- Cu₁₀W₈O₂₉ (space group Fmm2): hybrid DFT (HSE06) net magnetization 0.0 μB/atom
- SmAlSF₄ (space group C2/m): r²SCAN+rVV10 atomic volume 14 Å³/atom
- CuMgOF2 (space group P63/mmc): DFT (r2SCAN) atomic volume 14 Å³/atom
- FeCoRhSbAs4 (space group P1): r²SCAN+rVV10 atomic volume 17 Å³/atom
- Bi₂PoTeS (space group P2₁/m): r²SCAN+D4 shear modulus G 17 GPa, Young's modulus 43 GPa
- NaZnAlN₂ (space group P2₁/c): DFT (r2SCAN) atomic volume 12 Å³/atom
- La₂Zn₂BN₃ (space group Immm): DFT (r2SCAN) mass density 5.65 g/cm3, E_hull (compound itself excluded from the hull) 205 meV/atom, cohesion energy 4.91 eV/atom, total density of states (TDOS) at EF 0.20 per eV per atom
- Ba2Sr3O5 (space group P-3m1): DFT (r2SCAN) atomic volume 19 Å³/atom
- K₄FeTe₃ (space group P2₁3): r²SCAN+rVV10 net magnetization 0.0 μB/atom
- PdAgGa₂ (space group C2/m): DFT (r2SCAN) net magnetization 0.0 μB/atom
- Be₂GaAl₅Si₂N₁₀ (space group P2₁): G0W0 with spin-orbit coupling calculated energy gap 6.7 eV
- Cu₈Cr₄Ge₇O₂₄ (space group P-3m1): r²SCAN+U shear modulus G 66 GPa, Young's modulus 176 GPa
- Mo₂Si₂O₇ (space group C2/m): r²SCAN+U formation enthalpy -2.6 eV/atom
- NiAs-type NiTe (space group P63/mmc): DFT (r2SCAN) atomic volume 18 Å³/atom [measured: volume 18.15 Å³/atom (diffraction)]
- SnSbTe (space group R-3m): r²SCAN+rVV10 atomic volume 34 Å³/atom
- ZrOSe (space group Pnma): r²SCAN+rVV10 formation enthalpy -2.6 eV/atom
- Hg3Cd4Te6I2 (space group Cm): r²SCAN+rVV10 shear modulus G 9 GPa, Young's modulus 25 GPa
- AuAlSi₂ (space group C2/m): DFT (r2SCAN) mass density 6.21 g/cm3, E_hull (compound itself excluded from the hull) 52 meV/atom, total density of states (TDOS) at EF 0.14 per eV per atom
- CoZn (space group P2₁/m): DFT (r2SCAN) formation enthalpy 0.0 eV/atom
- Tl₂BaGeTe₄(110) surface (space group I-42m): DFT (r2SCAN) ionization potential (IP) 4.6 eV
- BaMgO₂ (space group P3₁21): a learned potential, on a structure that the potential relaxed and DFT didn't equilibrium volume V0 from ML force field relaxation only (no DFT relaxation) 16.75 Å³/atom, MLIP formation energy (MLIP-relaxed structure, no DFT relaxation) -2.929 eV/atom, ML-potential decomposition energy (negative if stable, structure relaxed by the potential and not by DFT) 69 meV/atom
- SrSnO₂ (space group P4/nmm): DFT (r2SCAN) calculated energy gap 1.0 eV
- ZrTaV₂Se₆ (space group P2₁): r²SCAN+rVV10 atomic volume 21 Å³/atom
- Mo₃GaC₂ (space group P6₃/mmc): DFT (r2SCAN) formation enthalpy -0.1 eV/atom